DFT results

Experimentally, Al1 Ir1 (Pm-3m) has a density of 13.709 g/cm³ (X-ray). At the r²SCAN level, Al1 Ir1 in #198 shows a density of 12.98 g/cm³, a mean distance to the nearest neighbour of 2.496 Å, a lattice constant a of 4.822 Å and a mean distance from the Ir site to its 7 nearest neighbours of 2.585 Å.
According to r2SCAN+SOC, BaMgZn2 in R3m (+2% uniaxial strain along [0001]) has a volume of 28 Å³ per atom.
At the HSE level, Co2 Cu6 Ni3 Pt5 in #1 (P1 order with 59% unlike pairs) (remark: doubtful: it includes the strain energy of another functional's geometry) shows an energy of formation of -0.2 eV per atom.
At the GGA-PBEsol level, Ta2MoO8 in Cmm2 (at 5 GPa) shows a hole mass (harmonic mean over directions) of 2.344 m_e.
According to BEEF-vdW, FePd4Ni4 in I4/mmm (+3% biaxial strain in the (110) plane, other dimensions held) has a density of states within about 0.2 eV of the Fermi level of 1.105 states/eV per atom, a spin polarisation near the Fermi level of -73.50 % and a largest spin moment on one atom of 3.206 μB.
According to GGA-PBEsol, Ca1 F6 Re1 in #166 (remark: without LO-TO splitting) has a top optical phonon of 643 cm⁻¹.
In the lab, Se2 W1 (P63/mmc) at ambient pressure shows a volume of 20.26 Å³/atom (diffraction). According to GFN1-xTB (tight binding), Se2 W1 in #164 (at 8 GPa) has a volume of 17 Å³ per atom.
At the GGA-PBEsol level, VCo2PdN in P4/mmm shows a volume of 11 Å³ per atom.
At the PBEsol0 level, Lu1 O2 Rb1 in #166 (on the lattice of RbScO2) shows a calculated band gap of 5.6 eV.
At the r²SCAN level, KLiMnO2 in C2/m (spins alternating (010) planes) shows a net moment of 0.0 μB per atom.
According to HSE, Ge1 Li2 Se4 Sn1 in #8 has a calculated smallest direct gap of 2.213 eV.
At the GGA-PBEsol level, Y2ScInAs4 in I-4m2 shows a density of states within about 0.2 eV of the Fermi level of 0.187 states/eV per atom.
According to GGA-PBEsol, Ge3 S1 Te2 in #8 (remark: without LO-TO splitting) has a top optical phonon of 223 cm⁻¹.
At the GGA-PBEsol level, Nb4 Ta5 in #69 (-2.25% uniaxial strain along [010]) shows a calculated band gap of 0.0 eV.
When Na1 O2 Sc1 (R-3m) is measured, the volume is 11.77 Å³/atom (diffraction). At the TM level, Na1 O2 Sc1 in #194 shows a volume of 12 Å³ per atom.
According to r²SCAN, Pt4Ru5 in I4/mmm has a volume of 14 Å³ per atom.
At the LDA level, Hf1 Se6 V1 Zr1 in #146 shows a net moment of 0.1 μB per atom.
According to r²SCAN, Cu6PbWS8 in F-43m has a density of 5.287 g/cm³, a mean distance to the nearest neighbour of 2.293 Å, a lattice constant a of 10.89 Å and a mean distance from the S site to its 4 nearest neighbours of 2.335 Å.
At the WC level, MoCo4Al5 in P4/mmm (-1% biaxial strain in the (100) plane) shows a density of states within about 0.2 eV of the Fermi level of 0.635 states/eV per atom.
At the r²SCAN level, Al1 B4 N1 Sb4 in #160 (at 5 GPa) shows a density of states within about 0.2 eV of the Fermi level of 0.231 states/eV per atom.
According to GGA-PBEsol, Co1 Ge2 Mn3 V2 in #160 has an energy of formation of -0.4 eV per atom.
At the HSE level, Cu1 F6 Sc1 in #166 shows a largest spin moment on one atom of 1.209 μB.
At the HSE level, As3 Co1 La2 Rh4 in #115 shows a calculated band gap of 0.0 eV.
According to r²SCAN, Ag2ZnSiS2Te2 in C2 has a mean distance from the Ag site to its 4 nearest neighbours of 2.680 Å.
At the HSE level, Fr2NiF6 in Fm-3m (+0.75% biaxial strain in the (001) plane) shows a density of 5.246 g/cm³, a mean distance to the nearest neighbour of 2.116 Å, a shortest distance from F to its first shell of neighbours of 1.779 Å and a longest distance from F to its first shell of neighbours of 1.779 Å.
At the GGA-PBEsol level, Al1 As4 Ga2 In1 in #6 (+0.75% uniaxial strain along [100]) shows a volume of 24 Å³ per atom.
At the PET-OMAD-S (machine-learned potential) level, Mg6Rh2Pt in P-3m1 shows a volume of 17 Å³ per atom.
According to r²SCAN, Mg5Y in P4/mmm has a volume of 24 Å³ per atom.
At the rev-vdW-DF2 level, S5 V2 in #59 (remark: doubtful: it includes the strain energy of another functional's geometry) shows an energy of formation of -0.6 eV per atom.
At the HSE level, Zr2CoZn in P4/mmm (remark: not the ground state; doubtful) shows a lowest optical phonon at the zone centre (negative if imaginary) of 98.22 cm⁻¹.
At the HISS+SOC level, Sr2LiAuP2 in Pmm2 shows a volume of 23 Å³ per atom.
According to GGA-PBEsol, Cd1 O7 Si2 Zr1 in #5 has a median energy of the optical transitions of 9.718 eV.